Simulation summary

AlBN2(11-20) surface in P3m1, slab thickness = 8.6 Å by r²SCAN → ionization potential 5.31 eV
monoclinic sodium azide(100) surface, slab thickness = 8.9 Å by LDA → ionization potential 5.78 eV
Na2ClBr(11-20) surface in R-3m, slab thickness = 4.0 Å by LDA → ionization potential 6.43 eV
t-zirconium dioxide(100) surface, slab thickness = 3.6 Å by HSE06@PBE → ionization potential 7.27 eV
rutile TiO2 in P42/mnm, (110) surface, 6.4 Å film by LDA → ionization potential 7.82 eV [experimental value: ionisation energy 8.2 eV ((110) face)]
BaHCl (barium hydride chloride), (100)-oriented film, thickness ≈ 9 Å, Ca substituted for the outermost Ba by GGA-PBEsol → ionization potential 5.92 eV
KSrCO3F in P-6m2, (11-20) surface, 7.8 Å film by GGA-PBEsol → ionization potential 5.47 eV
Cd2ZnCl6 in C2/m, two-dimensional crystal, layer number N = 1 by PBE+D3(BJ) → ionization potential 7.91 eV
Rb4PdPtC4(010) surface in C2/m, slab thickness = 8.0 Å by GGA-PBEsol → ionization potential 2.59 eV
CdCl2, neutral Cd vacancy in a sheet, under +0.8% of biaxial strain in its plane, 36-atom cell by HSEsol → ionization potential 8.78 eV
zinc-blende mercuric telluride(110) surface, slab thickness = 7.0 Å by GGA-PBE → ionization potential 4.98 eV [experimental value: HgTe (F-43m): ionisation energy 5.5 eV (photoelectric threshold)]
Bi2Sb4Se9, sheet by rSCAN → ionization potential 5.78 eV
Ga3Al2P5(010) surface in Cm, slab thickness = 5.7 Å by HSE06@PBE → ionization potential 5.98 eV
CuPt-type InGaP2(11-20) surface, slab thickness = 6.1 Å by PW91 → ionization potential 5.21 eV
rock-salt germanium monotelluride(100) surface in Fm-3m, slab thickness = 6.0 Å by GGA-PBE → ionization potential 3.85 eV
Sn3Se2Te(11-20) surface in P-3m1, slab thickness = 8.7 Å by r²SCAN → ionization potential 4.69 eV
CdHgBr4, two-dimensional crystal by GGA-PBEsol → ionization potential 7.11 eV
Cs2PtH3F3 in Fmm2, (110) surface, 9.3 Å film by r²SCAN → ionization potential 5.75 eV
γ-indium monoselenide in R3m, two-dimensional crystal, layer number N = 1 by rev-vdW-DF2 → ionization potential 6.18 eV
alpha-cristobalite silicon dioxide(001) surface, slab thickness = 12.0 Å by r²SCAN → ionization potential 8.22 eV [experimental value: SiO2 (amorphous): ionisation energy 9.4 eV]
InGaAsSb(11-20) surface in P3m1, slab thickness = 6.4 Å by GGA-PBEsol → ionization potential 4.92 eV
Tl3AsSe3 in R3m, (11-20) surface, 14.7 Å film by WC → ionization potential 4.55 eV
tetragonal copper mercury iodide(101) surface, slab thickness = 5.6 Å by GGA-PBE → ionization potential 5.35 eV
HfSiC2(11-20) surface in R3m, slab thickness = 9.8 Å by GGA-PBEsol → ionization potential 3.78 eV
CdHgTe2(11-20) surface in R3m, slab thickness = 9.2 Å by GGA-PBEsol → ionization potential 5.08 eV
Zn2GeO4 (zinc germanate) in I-42d, (110) slab, slab thickness = 12.6 Å by GGA-PBE → ionization potential 7.48 eV
vacancy-ordered double perovskite Cs2SnBr6 in Fm-3m, (111) surface, 6.2 Å film by PBE+D3 → ionization potential 6.24 eV
GeSiO4(110) surface in C2221, slab thickness = 5.1 Å by GGA-PBE → ionization potential 8.41 eV
HgSe in P3221, (10-10) surface, 8.7 Å film by GGA-PBE → ionization potential 5.56 eV [experimental value: HgSe (F-43m): ionisation energy 5.8 eV (photoelectric threshold)]
AlBNSb in R3m, (11-20) surface, 6.8 Å film by LDA → ionization potential 4.53 eV
WZ aluminum arsenide(10-10) surface, slab thickness = 13.9 Å by r²SCAN → ionization potential 5.58 eV [experimental value: AlAs (F-43m): ionisation energy 6 eV]
Y2TeO6(10-11) surface in R-3, slab thickness = 19.5 Å by GGA-PBEsol → ionization potential 6.01 eV